- magnesium zinc selenide MgZnSe2 (space group P3m1, no. 156): PET-OMat-S (machine-learned potential) elastic constant C44 16.59 GPa, Poisson's ratio (Hill average) 0.323, longitudinal speed of sound in a polycrystal 4.296 km/s, transverse speed of sound in a polycrystal 2.196 km/s, elastic Debye temperature 249.5 K
- rocksalt tin selenide (space group Fm-3m, no. 225): r²SCAN longitudinal speed of sound in a polycrystal 4.010 km/s, transverse speed of sound in a polycrystal 2.315 km/s, elastic Debye temperature 254.4 K [measured: SnSe (Pnma): transverse speed of sound 1250 m/s (ultrasonic pulse echo); SnSe (orthorhombic Pnma): Debye temperature 206 K (single crystal, calorimetric, heat capacity); SnSe (α, Pnma): longitudinal speed of sound 2717 m/s]
- NaTiSi2O6 (space group C2/c, no. 15), -0.75% uniaxial strain along [100]: PBE magnetic moment 0.10 μB/atom
- tantalum dioxyfluoride (space group P4/mmm, no. 123), -0.75% uniaxial strain along [110]: PET-OMAD-S (machine-learned potential) energy relative to the unstrained cell 0.522 meV/atom, uniaxial stress, positive in tension -1.497 GPa